First-principles data

1. ordered Sn<sub>0.2</sub>Si<sub>0.8</sub>C in No. 160, at 6 GPa: PET-MAD-S 1.6 (machine-learned potential) lowest zone-center optical phonon frequency (negative if imaginary) 100.8 1/cm
2. Nb<sub>3</sub>Si<sub>5</sub>C<sub>4</sub>Ge<sub>4</sub> in No. 6: PET-OMat-S (machine-learned potential) lowest zone-center optical phonon frequency (negative if imaginary) -26.58 1/cm
3. YAl<sub>2</sub>Si<sub>2</sub> in No. 164, at 8 GPa: SevenNet-0 (machine-learned potential) lowest zone-center optical phonon frequency (negative if imaginary) 141.5 1/cm
4. BaMg<sub>2</sub>Bi<sub>2</sub> in No. 164, +2.4% uniaxial strain along [0001], other dimensions held: LDA lowest zone-center optical phonon frequency (negative if imaginary) 50.68 1/cm
5. In3BN4 in P3m1: r2SCAN lowest zone-center optical phonon frequency (negative if imaginary) -317.0 1/cm
6. cubic perovskite KZnF<sub>3</sub> in No. 221, -0.8% uniaxial strain along [001]: r2SCAN lowest zone-center optical phonon frequency (negative if imaginary) 133.2 1/cm, average high-frequency dielectric constant 2.272, n<sub>avg</sub> (long-wavelength limit, mean over directions) 1.508, optical anisotropy Δn (n<sub>e</sub> − n<sub>o</sub>) -0.001 [observed: unstrained KZnF3 (Pm-3m): electronic permittivity = 2.17 (single crystal, infrared reflectivity at room temperature), refractive index = 1.53 (at 589 nm)]
7. NbWS<sub>4</sub> in No. 187, +3% biaxial strain in the (0001) plane: PBE+D3(BJ) lowest zone-center optical phonon frequency (negative if imaginary) 25.13 1/cm
8. CdZnGa4O8 in F-43m, at 20 GPa: PBEsol lowest zone-center optical phonon frequency (negative if imaginary) 120.6 1/cm, average high-frequency dielectric constant 4.121, n<sub>avg</sub> (long-wavelength limit, mean over directions) 2.030, optical anisotropy Δn (n<sub>e</sub> − n<sub>o</sub>) 0.000
9. YSc<sub>2</sub>InN<sub>4</sub> in No. 119: PBEsol lowest zone-center optical phonon frequency (negative if imaginary) 139.4 1/cm
10. zinc blende CdS, +1.5% biaxial strain in the (110) plane: PBEsol lowest zone-center optical phonon frequency (negative if imaginary) 226.3 1/cm
11. ordered Ge<sub>0.875</sub>Si<sub>0.125</sub> in No. 38, +4.5% shear strain between [001] and [100]: r2SCAN lowest zone-center optical phonon frequency (negative if imaginary) 64.02 1/cm
12. ordered WSe<sub>1.75</sub>Te<sub>0.25</sub> in No. 156, -3.6% biaxial strain in the (0001) plane, other dimensions held: PBE+D3(BJ) lowest zone-center optical phonon frequency (negative if imaginary) 21.36 1/cm
13. CoPt<sub>3</sub>Ge<sub>2</sub>Si<sub>2</sub> in No. 6: MACE-MPA-0 (machine-learned potential) lowest zone-center optical phonon frequency (negative if imaginary) 51.25 1/cm
14. Sn<sub>2</sub>GeSiSe<sub>8</sub> in No. 35: MACE-MPA-0 (machine-learned potential) lowest zone-center optical phonon frequency (negative if imaginary) -74.49 1/cm
15. Sb2S3 in C2/m, +3% biaxial strain in the (001) plane: PBE+D3(BJ) lowest zone-center optical phonon frequency (negative if imaginary) 32.31 1/cm
16. Sr2TiSnO6 in Fm-3m, on the lattice of Ba2TiSnO6: PBE lowest zone-center optical phonon frequency (negative if imaginary) -113.2 1/cm, average high-frequency dielectric constant 5.098, n<sub>avg</sub> (long-wavelength limit, mean over directions) 2.258, optical anisotropy Δn (n<sub>e</sub> − n<sub>o</sub>) 0.000
17. cubic perovskite CaHfO3 in Pm-3m: PBE lowest zone-center optical phonon frequency (negative if imaginary) -154.8 1/cm, average high-frequency dielectric constant 4.420, n<sub>avg</sub> (long-wavelength limit, mean over directions) 2.102, optical anisotropy Δn (n<sub>e</sub> − n<sub>o</sub>) 0.000
18. sulvanite-type Cu<sub>3</sub>TaTe<sub>4</sub>: PBE lowest zone-center optical phonon frequency (negative if imaginary) 61.04 1/cm
19. K2PtSeS in Pmmm, -2.4% biaxial strain in the (001) plane, other dimensions held: PET-OMat-S (machine-learned potential) lowest zone-center optical phonon frequency (negative if imaginary) 33.68 1/cm
20. α-WO<sub>3</sub> in No. 129: PBE lowest zone-center optical phonon frequency (negative if imaginary) -162.5 1/cm
21. ThAu<sub>2</sub>Al<sub>2</sub> in No. 129, +1.5% biaxial strain in the (110) plane: r2SCAN lowest zone-center optical phonon frequency (negative if imaginary) 52.72 1/cm
22. L10-ordered MnGa, at 6 GPa: PBE lowest zone-center optical phonon frequency (negative if imaginary) 198.7 1/cm
23. ordered In<sub>0.75</sub>Ga<sub>0.25</sub>Sb in No. 38: PBE lowest zone-center optical phonon frequency (negative if imaginary) -121.4 1/cm
24. AuGaF<sub>4</sub> in No. 65: PBE+D3(BJ) lowest zone-center optical phonon frequency (negative if imaginary) -45.81 1/cm